First-principles data

Compound	Space group	System	Theory	Remark	Result	measured
Ga9TeSe5S3	P31m	middle pair	B1WC	-	calculated maximum gap around the Fermi energy 1.693 eV; calculated electronic gap between occupied and empty levels 1.693 eV	-
Bi4Ta2O11	P-1	Si substituting for Bi (site 3 of 4), 1 in 8	HSE06 hybrid DFT	-	calculated maximum gap around the Fermi energy 2.833 eV; calculated electronic gap between occupied and empty levels 0.000 eV	-
trigonal GaBaNaF6	P312	neutral hydrogen at an interstitial site, 27-atom cell	r2SCAN meta-GGA	-	calculated maximum gap around the Fermi energy 4.223 eV; calculated electronic gap between occupied and empty levels 4.223 eV	-
t-zirconia	-	-	DFT-LDA	-	calculated maximum gap around the Fermi energy 3.837 eV; calculated electronic gap between occupied and empty levels 3.837 eV	band gap 5.8 eV (tetragonal)
orthorhombic WBa2O5	Pnma	vanadium substitutional on tungsten, 1 in 4	r2SCAN meta-GGA	-	calculated maximum gap around the Fermi energy 2.716 eV; calculated electronic gap between occupied and empty levels 0.000 eV	undoped WBa2O5 (Pnma): band gap 3.9 eV (powder, UV-vis diffuse reflectance)
monoclinic Nb2ZrMgO8	P2	-	B3PW91	-	calculated maximum gap around the Fermi energy 5.253 eV; calculated electronic gap between occupied and empty levels 5.253 eV	-
cubic SiN2	Pa-3	arsenic substitutional on nitrogen, 1 in 16	HSE06 hybrid DFT	-	calculated maximum gap around the Fermi energy 4.664 eV; calculated electronic gap between occupied and empty levels 4.664 eV	-
Sc2Bi3SbTe9	P1	neutral Te vacancy (site 4 of 9), 30-atom cell	HSE06+D3(BJ)	-	calculated maximum gap around the Fermi energy 0.728 eV; calculated electronic gap between occupied and empty levels 0.728 eV	-
monoclinic HfAg2RbCsSe4	P2	tantalum substitutional on hafnium, 1 in 4	MS0	doubtful: the moment doesn't fit the electron count, so bands are partly filled on this k-mesh	calculated maximum gap around the Fermi energy 1.880 eV; calculated electronic gap between occupied and empty levels 0.000 eV	-
monoclinic SnCdAg2S3Se	Cm	-	SCAN0	-	calculated maximum gap around the Fermi energy 2.026 eV; calculated electronic gap between occupied and empty levels 2.026 eV	-
tetragonal InZn2AgS4	I-42m	selenium substitutional on sulfur, 1 in 16	CAM-B3LYP+SOC	-	calculated maximum gap around the Fermi energy 4.742 eV; calculated electronic gap between occupied and empty levels 4.742 eV	undoped Ag0.5In0.5ZnS2 (alloy): optical gap 1.95 eV (solid solution of ZnS and AgInS2)
tetragonal HgCdMgTe3	P-4m2	-	r2SCAN0	-	calculated maximum gap around the Fermi energy 2.146 eV; calculated electronic gap between occupied and empty levels 2.146 eV	-
monoclinic strontium pyroniobate	C2/m	-	DD-r2SCANH	-	calculated maximum gap around the Fermi energy 7.343 eV; calculated electronic gap between occupied and empty levels 7.343 eV	Sr2Nb2O7 (phase not stated): band gap 3.9 eV (indirect, with tail to 3.4 eV, photoelectrolysis quantum efficiency)
monoclinic BeRbCl3	C2/m	neutral chlorine interstitial, 30-atom cell	HSE12s	-	calculated maximum gap around the Fermi energy 4.364 eV; calculated electronic gap between occupied and empty levels 2.394 eV; total magnetic moment per cell 1 μB; maximum spin magnetic moment on a single atom 0.388 μB	-
vacancy-ordered double perovskite Rb2TeI6	P4/mnc	-	DFT (PBEsol)	-	calculated maximum gap around the Fermi energy 1.435 eV; calculated electronic gap between occupied and empty levels 1.435 eV	optical gap 1.46 eV (300 K, diffuse reflectance)
monoclinic iodine	C2	-	PBE0	-	calculated maximum gap around the Fermi energy 2.289 eV; calculated electronic gap between occupied and empty levels 2.289 eV	I2 (orthorhombic): band gap 1.3 eV (approximate value)
orthorhombic barium triselenide	Cmcm	-	HISS	-	calculated maximum gap around the Fermi energy 1.512 eV; calculated electronic gap between occupied and empty levels 1.512 eV; Voigt–Reuss–Hill shear modulus 9.14 GPa; Young's modulus (Voigt–Reuss–Hill average) 23.85 GPa; Hill-averaged Poisson ratio 0.304	BaSe3 (P-421m): band gap 1.6 eV (powder, optical absorption edge)
orthorhombic TaSr2NO3	Cmcm	-	HSE06 hybrid DFT	-	calculated maximum gap around the Fermi energy 2.011 eV; calculated electronic gap between occupied and empty levels 2.011 eV	-
monoclinic gallium(III) sulfide	-	-	HISS	-	calculated maximum gap around the Fermi energy 3.494 eV; calculated electronic gap between occupied and empty levels 3.494 eV	band gap 3.2 eV
tetragonal Zn4RbAs3	P4/mmm	-	HSE03	-	calculated maximum gap around the Fermi energy 0.545 eV; calculated electronic gap between occupied and empty levels 0.545 eV	band gap 0.58 eV (polycrystal, Arrhenius fit of intrinsic resistivity above 595 K)
Ge8SSe2Te5	P1	-	HSE06 hybrid DFT	doubtful: the cells may differ in a second way, such as a distortion that only some of them made, so their differences needn't come from the stated change	calculated maximum gap around the Fermi energy 0.694 eV	-
monoclinic ZnSrB2O5	C2	neutral hydrogen at an interstitial site, 27-atom cell	HSE06 hybrid DFT	-	calculated maximum gap around the Fermi energy 4.134 eV; calculated electronic gap between occupied and empty levels 0.000 eV	-
Gd2Ge2O7	P1	Ga substituting for Ge (site 4 of 4), 1 in 8	HISS	-	calculated maximum gap around the Fermi energy 3.407 eV; calculated electronic gap between occupied and empty levels 2.985 eV; total magnetic moment per cell 55 μB; maximum spin magnetic moment on a single atom 6.947 μB	-
monoclinic ZnHg2Mg2S5	Cm	-	LAK	-	calculated maximum gap around the Fermi energy 1.825 eV; calculated electronic gap between occupied and empty levels 1.825 eV	-